Computed values

Calculations on γ-TiAl (P4/mmm) with PBE yield a heat of formation of -0.41 eV atom⁻¹. As measured, it has a formation enthalpy of -72.7 kJ/mol. Calculations on TaWMo2Si8 (Pmmm) with r2SCAN yield a heat of formation of -0.39 eV atom⁻¹. With PBE, we obtain for the (0 1 0) surface plane of TaMo5 (Cmmm) (13.5 Å film) an electron work function of 4.47 eV. Calculations on the (100) surface of ThPd2Si2 (I4/mmm) (4.2 Å film) with PBEsol yield a mean density of states in a window of roughly ±0.2 eV centred on EF of 0.624 states/eV per atom. Calculations on the (0 1 0) surface plane of ordered Sc0.5In0.5N (C2/m) (6.5 Å film) with r2SCAN yield a surface energy per unit area of 2.21 J/m2. Calculations on the (11-20) surface plane of PdPtSbI (P3m1) (8.5 Å film) with r²SCAN+SOC (remark: doubtful: it includes the strain energy of another functional's geometry) yield a surface energy per unit area of 0.38 J/m2. With PBE, we obtain for BaLaCuBO5 (P4bm) a mean density of states in a window of roughly ±0.4 eV centred on EF of 0.105 states/eV per atom. Calculations on the point defect Al(In)⁰ (site 1 of 2) in ordered In0.4Ga0.2Al0.4N (R3m) (30-atom cell, from the pure elements) with r²SCAN+D3(BJ) (remark: doubtful: it includes the strain energy of another functional's geometry) yield an E_f of -3.43 eV. With LDA, we obtain for the (1 1 0) surface plane of Y2Sc2InN5 (I4/mmm) (7.1 Å film) (remark: doubtful: it includes the strain energy of another functional's geometry) a surface energy per unit area of 1.23 J/m2. Calculations on a film with its surfaces parallel to the (111) planes of LiZn (about 14 Å thick, with Cu for the outermost Li) with PBE yield an average nearest-neighbour interatomic distance of 2.527 Å, a thickness excluding van der Waals radii of 12.26 Å and a distance from a substituted site to the nearest host atom in the film of 2.306 Å. With PBE, we obtain for fluorite-type AuGa2 a unit-cell parameter a of 6.209 Å, a volumetric mass density of 9.336 g cm⁻³, an average nearest-neighbour interatomic distance of 2.688 Å and an average distance from Ga to its 4 nearest neighbors of 2.688 Å. In experiments on AuGa2 (Fm-3m), a = 6.076 Å (C1). With PBEsol, we obtain for the (0 0 1) surface plane of Hf2NbN3 (Immm) (9.5 Å film) an electron work function of 3.56 eV. Calculations on Ba2CaPbGe4O12 (I4/mmm) with PBEsol yield an average volume per atom of 11.5 A^3/atom. Calculations on BaPbHfZrO6 (Pmmm) with r2SCAN (remark: doubtful: the cell and its end members may not have kept one structure) yield a ΔH_mix relative to BaPbHf2O6 (P4/mmm) and BaPbZr2O6 (P4/mmm) of 0.033 meV per atom. Calculations on the point defect P(Si) (site 4 of 7) in ordered Ge0.125Si0.875 (Pm) (7.14% P) with r2SCAN yield a computed largest Eg near the Fermi energy of 0.238 eV and a computed electronic gap between occupied and empty levels of 0.000 eV. With PBEsol, we obtain for the (11-20) surface plane of TiNbCN (R3m) (4.6 Å film) an average nearest-neighbour interatomic distance of 2.079 Å, a film thickness t from the outermost nuclear positions of 3.166 Å and a shortest nearest-neighbor distance of 2.015 Å. With PBE, we obtain for the (11-20) surface plane of Si2CGe (P3m1) (3.5 Å film) a conduction band minimum below the vacuum level of 4.45 eV. With PET-OMat-S+D3(BJ) (machine-learned potential), we obtain for a 2D sheet of ordered In0.5Ga0.5Se (P3m1) (4 layers) a cleavage energy of 0.32 J/m2. Calculations on Al2CS (R3m) with PET-MAD-S 1.6 (machine-learned potential) yield an average volume per atom of 15.3 A^3/atom. Calculations on the (100) surface of Ni3Sn (Pmmn) (4.3 Å film) with PBE yield a mean density of states in a window of roughly ±0.2 eV centred on EF of 1.548 states/eV per atom. With PBE, we obtain for the (0 1 0) surface plane of Ge2BiSbTe5 (Cm) (12.1 Å film) a conduction band minimum below the vacuum level of 3.82 eV. With PET-OMat-S+D3(BJ) (machine-learned potential), we obtain for vanadium on the Ti site in ordered Hf0.5Ti0.5Cl4 (P2) (1 in 4) an energy of substitution of 2.36 eV. With LDA, we obtain for the point defect Se(I) in SbSI (Pnma) (1 in 8) (remark: doubtful: it includes the strain energy of another functional's geometry) an energy of substitution of 2.09 eV. With MACE-MPA-0 (machine-learned potential), we obtain for the (10-10) surface of Ti2HfCN2 (P-3m1) (10.6 Å film) a surface energy per unit area of 2.94 J/m2.